First-principles data

Compound; Symmetry; System; experiment; Functional; Calculated band gap [eV]
rock-salt CaS; Fm-3m; at 3 GPa; CaS (Fm-3m) at ambient pressure: band gap = 4.4 eV (indirect); HSE06@PBE; 3.38
GaBP2; R3m; -; -; HSE06@PBE; 1.09
ZnNaAs; P4/nmm; -1.5% equibiaxial strain in (001); -; HSE06@PBE; 1.22
β-SiC; -; -; band gap = 2.23 eV (3C, 300 K); GGA-PBEsol; 1.23
GaAlN2; P3m1; -; -; HSEsol; 4.16
cubic CoSe2; -; lattice parameters set to RuSe2 values; unstrained CoSe2 (pyrite, Pa-3): band gap = 0 eV (a metal, no gap); GGA-PBEsol; 0.00
BN; F-43m; -1% equibiaxial strain in (111); unstrained BN (cubic, F-43m): band gap = 6.0 eV (uncertainty 0.5 eV, X-ray emission spectra); GW (G0W0@PBE); 6.07
InAlP2; P-4m2; -; Al0.5In0.5P (alloy, F-43m): smallest direct gap = 2.61 eV (film, 6e+17 carriers per cm³, p-type cladding layer in laser structure, photoreflectance); B3PW91; 2.80
AlGa2InAs4; P-4m2; lattice parameters set to InGa2AlP4 values; -; GW (G0W0@PBE); 1.51
zinc-blende GaP; -; -1.2% equibiaxial strain in (001); GaP (F-43m): band gap = 2.25 eV (p-type); PBE0@PBE; 2.77
SrS; Fm-3m; lattice parameters set to CaS values; unstrained SrS (rock salt, Fm-3m): band gap = 4.3 eV (indirect); PBE0; 3.59
Al2GaN3; P3m1; -2% equibiaxial strain in (0001); Al2GaN3 (alloy, P63mc): band gap = 4.87 eV (film, optical transmittance and reflectance); DFT-LDA; 2.87
MgGeAs2; P3m1; -; -; r²SCAN; 0.00
CaCu5-type Cu5La; P6/mmm; -; band gap = 0 eV (Haucke compound, a metal, no gap); r²SCAN; 0.00
CsCl-type InRh; Pm-3m; -; -; revPBE; 0.00
Ba2PCl; R-3m; -; -; HSE06@PBE; 1.82